How well do first-principles methods describe C6H16Cl2GeP2 (C2/c)?

Volume
- lab: 10.77 Å³/atom (120 K, diffraction)
- calculated, r2SCAN+rVV10: 10.44 Å³/atom